Simulation summary

Within PET-MAD-S 1.6 (machine-learned potential), rock-salt PbSe (space group Fm-3m) (remark: without LO-TO splitting) is found to have a highest phonon wavenumber at q = 0 (without LO–TO splitting) of 45 cm^-1. Measurements on PbSe (Fm-3m) find a zone-centre TO phonon of 44 cm⁻¹ (NaCl type, 77 K).

Within MACE-MPA-0 (machine-learned potential), BaCuNiSb2 (space group I-4m2) (remark: without LO-TO splitting) is found to have a highest phonon wavenumber at q = 0 (without LO–TO splitting) of 168 cm^-1.

Within PBE+D3(BJ), InBi (space group P4/nmm) (uniaxially strained by -1.2% along [001]) (remark: doubtful: the pseudopotential, basis or grid may have caused an error; without LO-TO splitting) is found to have a highest phonon wavenumber at q = 0 (without LO–TO splitting) of 125 cm^-1.

CaMgSi (space group Pnma) (uniaxial strain ∥ [001]: +2.4%, transverse dimensions constant) was studied in PET-OMat-S+D3(BJ) (machine-learned potential) (remark: without LO-TO splitting), where its highest phonon wavenumber at q = 0 (without LO–TO splitting) equals 295 cm^-1.

Al2AsSb (space group P-4m2) (on the lattice of Al2PSb) was studied in GGA-PBEsol (remark: without LO-TO splitting), where its highest phonon wavenumber at q = 0 (without LO–TO splitting) equals 376 cm^-1.

Within GGA-PBEsol, cubic perovskite SrHfO3 (remark: without LO-TO splitting) is found to have a highest phonon wavenumber at q = 0 (without LO–TO splitting) of 597 cm^-1.

Within AM05, PbSi2Ge3 (space group I-4m2) (remark: without LO-TO splitting) is found to have a highest phonon wavenumber at q = 0 (without LO–TO splitting) of 371 cm^-1.

Within PET-OMat-S (machine-learned potential), SnGe4C (space group P3m1) (remark: without LO-TO splitting) is found to have a highest phonon wavenumber at q = 0 (without LO–TO splitting) of 584 cm^-1.

TaBGe2 (space group R3m) was studied in PET-OMat-S (machine-learned potential) (remark: without LO-TO splitting), where its highest phonon wavenumber at q = 0 (without LO–TO splitting) equals 702 cm^-1.

3C-SiC (space group F-43m) (-3% (001) biaxial strain) was studied in SCAN (remark: without LO-TO splitting), where its highest phonon wavenumber at q = 0 (without LO–TO splitting) equals 836 cm^-1. As measured, unstrained SiC (3C (zinc blende), F-43m) has a highest zone-centre phonon of 797.5 cm⁻¹ (292 K, FTIR reflectance).

Within PET-OMat-S (machine-learned potential), Ga2AlAs3 (space group Imm2) (remark: without LO-TO splitting) is found to have a highest phonon wavenumber at q = 0 (without LO–TO splitting) of 346 cm^-1.

Within PET-OMat-S (machine-learned potential), TaW3N4 (space group P-3m1) (remark: without LO-TO splitting) is found to have a highest phonon wavenumber at q = 0 (without LO–TO splitting) of 551 cm^-1.

Within r2SCAN+rVV10, InGaSe2 (space group P63mc) (remark: without LO-TO splitting) is found to have a highest phonon wavenumber at q = 0 (without LO–TO splitting) of 270 cm^-1.

Pb2HfTiO6 (space group Pmm2) ((001)-plane biaxial strain: +1.6%, cell clamped out of plane) was studied in GGA-PBE (remark: without LO-TO splitting), where its highest phonon wavenumber at q = 0 (without LO–TO splitting) equals 692 cm^-1.

Within PET-OMAD-S (machine-learned potential), MgTl2C2 (space group P-3m1) (remark: without LO-TO splitting) is found to have a highest phonon wavenumber at q = 0 (without LO–TO splitting) of 340 cm^-1.

Within MACE-MPA-0 (machine-learned potential), Ge4SSeTe2 (space group C2/m) (remark: without LO-TO splitting) is found to have a highest phonon wavenumber at q = 0 (without LO–TO splitting) of 172 cm^-1.

Within PET-OMAD-S (machine-learned potential), rock-salt TiN (space group Fm-3m) (remark: without LO-TO splitting) is found to have a highest phonon wavenumber at q = 0 (without LO–TO splitting) of 535 cm^-1.

ordered Sn0.5Ge0.5O2 (space group Cmmm) (+2% (001) biaxial strain) was studied in CHGNet 0.3.0 (machine-learned potential) (remark: without LO-TO splitting), where its highest phonon wavenumber at q = 0 (without LO–TO splitting) equals 676 cm^-1.

Within GGA-PBEsol, GeSiC2 (space group P3m1) (+2% biaxial strain in the (0001) plane) (remark: without LO-TO splitting) is found to have a highest phonon wavenumber at q = 0 (without LO–TO splitting) of 839 cm^-1.

EuAg3 (space group Fm-3m) was studied in PET-OMat-S (machine-learned potential) (remark: without LO-TO splitting), where its highest phonon wavenumber at q = 0 (without LO–TO splitting) equals 120 cm^-1.

CuAlCr4S8 (space group F-43m) (+1.5% (001) biaxial strain) was studied in CHGNet 0.3.0 (machine-learned potential) (remark: without LO-TO splitting), where its highest phonon wavenumber at q = 0 (without LO–TO splitting) equals 319 cm^-1.

Mg3ZnO4 (space group P4/mmm) was studied in GGA-PBEsol (remark: without LO-TO splitting), where its highest phonon wavenumber at q = 0 (without LO–TO splitting) equals 602 cm^-1.

L12 Au3Cu (+1.5% (001) biaxial strain) was studied in PET-OMat-S (machine-learned potential) (remark: without LO-TO splitting), where its highest phonon wavenumber at q = 0 (without LO–TO splitting) equals 153 cm^-1.

2H-CuInO2 (space group P63/mmc) (uniaxially strained by +1% along [0001]) was studied in PET-OMAD-S (machine-learned potential) (remark: without LO-TO splitting), where its highest phonon wavenumber at q = 0 (without LO–TO splitting) equals 689 cm^-1. In the lab, unstrained CuInO2 (3-layer polytype, R-3m) shows a highest zone-centre phonon of 678 cm⁻¹ (powder, Raman).